First-principles data

compound  symmetry  system  method  remark  result  experiment
IrPTe  P213  (001) surface, 15.1 Å film  r2SCAN meta-GGA  -  γ_surf 1.19 J/m²  -
AsP3  -  free-standing 2D crystal  DFT-LDA  doubtful  E_vac − E_VBM 5.93 eV  -
trigonal Zr3HfS7Se  No. 156  V_{S}^{0} defect (site 1 of 7), periodic cell with 36 atoms  PBE0-1/3  -  computed widest gap in the density of states around EF 1.185 eV; computed occupied-unoccupied gap 0.000 eV  -
ScCu2Si2  I4/mmm  Zr substituting for Sc, 1 in 5  r2SCAN meta-GGA  -  density of states within about 0.4 eV of the Fermi energy 0.229 states/eV per atom  -
cubic SnZnRhRu(110)  No. 216  t_film = 8.7 Å  r2SCAN meta-GGA  -  mean nearest-neighbour distance 2.635 angstrom; slab thickness between the outermost nuclei 6.853 angstrom; smallest interatomic separation 2.600 angstrom  -
tetragonal AuMoZr2(110)  No. 123  t_film = 4.8 Å  optB88-vdW  -  work function 4.21 eV  -
hexagonal C40 titanium disilicide  -  -  DFT-LDA  doubtful: it includes the strain energy of another functional's geometry  formation energy from the elements -0.64 eV per atom  TiSi2 (Fddd): formation enthalpy = -160 kJ/mol (mass spectrometry)
Rh2In3  P-3m1  -  PET-OMAD-S (machine-learned potential)  -  elastic stiffness coefficient c44 41.27 GPa; isotropic Poisson ratio (VRH) 0.332; polycrystalline longitudinal sound velocity 4.385 km s⁻¹; S-wave velocity of the polycrystalline material 2.201 km s⁻¹; θD^el 275.9 K  -
Ca3MnN3  Cmcm  C substituting for N (5-fold site), 1 in 12  DFT (PBEsol)  -  energy of substitution 2.24 eV  -
cubic BiCu3S4  No. 215  -  SOGGA11  -  density of states within about 0.4 eV of the Fermi energy 0.628 states/eV per atom  -
monoclinic WNbS3Se  No. 6  V_{Se}^{0} defect, 36-atom cell, μi = μi(pure element)  r2SCAN+D3(BJ)+SOC  doubtful: it includes the strain energy of another functional's geometry  formation energy E_f 2.78 eV  -
rhombohedral ScKS2(11-20)  No. 166  t_film = 7.6 Å  r2SCAN meta-GGA  -  computed energy gap 2.52 eV  -
Hf6PdAs2  P31m  Zr substituting for Hf (4-fold site), 1 in 18  DFT (PBEsol)  -  density of states within about 0.4 eV of the Fermi energy 0.624 states/eV per atom  -
Mg2Zn6S7Se  Cm  neutral Mg vacancy (site 1 of 2), 32-atom cell, from the pure elements  HSE06 hybrid DFT  doubtful: it includes the strain energy of another functional's geometry  formation energy E_f 6.26 eV  -
hexagonal ScMg15  No. 187  V_{Mg}^{0} defect (site 5 of 5), periodic cell with 48 atoms  HSE06 hybrid DFT  -  density of states within about 0.4 eV of the Fermi energy 0.400 states/eV per atom  -
monoclinic Mg2GeSiO6  No. 14  V_{Si}^{0} defect, periodic cell with 40 atoms  r2SCAN meta-GGA  -  average outward movement of the atoms coordinating the defect site 0.184 angstrom; maximum host-atom displacement 0.312 angstrom  -